Simulation summary

| compound | space group | system | experimental value | method | volume [Å³/atom] |
|---|---|---|---|---|---|
| Al₆C₃N₂ | R3̄m | -1% uniaxial strain along [1-100] | unstrained Al6C3N2 (R-3m): volume = 11.08 Å³/atom (diffraction) | DFT-r2SCAN | 11.1 |
| Cu-Fe-Pt-Ni compound CuFe₃PtNi | Pmm2 | at 2.5 GPa | - | DFT-HSE06 | 12.7 |
| SrB₆ (strontium boride) | Pm3̄m | -0.75% uniaxial strain along [110] | - | r2SCAN+D3(BJ) | 10.4 |
| ZnH12TeO9 | R3 | - | - | MACE-MPA-0 (machine-learned potential) | 9.2 |
| α-Zn2V2O7 | C2/c | - | Zn2V2O7 (C2/m): volume = 12.71 Å³/atom (diffraction) | PET-OMAD-S (machine-learned potential) | 13.3 |
| La5As4Sb | Immm | - | - | DFT-r2SCAN | 30.8 |
| Zn-Cu compound Zn₄Cu₃ | I4/mmm | +1.5% uniaxial strain along [110] | - | DFT-r2SCAN | 12.8 |
| HgCd₃S₃Te | R3m | - | - | DFT-PBEsol | 27.1 |
| KNaBeGeF₆ | R3 | - | - | DFT-PBEsol | 16.1 |
| Pd₃Ni₃Ag₂AuSn₆ | R3 | - | - | DFT-HSE06 | 18.0 |
| Sr₂Ni₃ZnGe₄ (strontium nickel zinc germanide) | P4̄m2 | - | - | HSE12 | 17.8 |
| Cd2PtSn | Cmc21 | +0.5% uniaxial strain along [001] | - | DFT-PBEsol | 20.3 |
| Ta-Pt-Ga compound TaPt₆Ga | Amm2 | - | - | DFT-PBEsol | 15.1 |
| C₈H₂₀Cu₂I₂N₄S₄ | P1̄ | +0.75% biaxial strain in the (010) plane | unstrained C8H20Cu2I2N4S4 (P-1): volume = 12.75 Å³/atom (296 K, diffraction) | PET-OMAD-S+D3(BJ) (machine-learned potential) | 11.3 |
| V₃TeSe | Cmcm | - | - | r2SCAN+D3(BJ) | 17.9 |
| Pd-Ru compound PdRu₆ | R3̄m | - | - | GFN1-xTB (tight binding) | 14.4 |
| Ba2Zn2Se3S | P1 | - | - | PET-OMat-S+D3(BJ) (machine-learned potential) | 34.0 |
| Ti₃Pt₂NiSi₃ (titanium platinum nickel silicide) | Imm2 | - | - | DFT-PBEsol | 15.8 |
| Mg-La-Ag-Ga compound MgLaAgGa₂ | I4̄m2 | - | - | TPSS | 21.6 |
| GeSi₆C₇ | Imm2 | - | - | GFN1-xTB (tight binding) | 11.4 |
| Cr-Pd compound Cr₃Pd₄ | I4/mmm | - | - | PET-OMat-S (machine-learned potential) | 13.8 |
| SnO₂ (tin oxide) | P6₂22 | - | SnO2 (P42/mnm): volume = 11.91 Å³/atom (diffraction) | DFT-r2SCAN | 22.7 |
| Sn₃SiC | Cm | - | - | SevenNet-l3i5 (machine-learned potential) | 23.6 |
| Sr₂RuFeO₆ (strontium ruthenium iron oxide) | C2/m | -0.5% uniaxial strain along [100] | - | DFT-r2SCAN | 12.1 |